Task: estimate the GLLB-SC result for SiO₂ (C2, no. 5) (ε_[010] = -3%, uniaxial).
Answer: theoretical smallest valence-to-conduction band gap at the same k-point 10.34 eV
As measured, unstrained SiO2 (P42/mnm) has an optical gap of 8.75 eV (single crystal, 290 K, optical absorption threshold).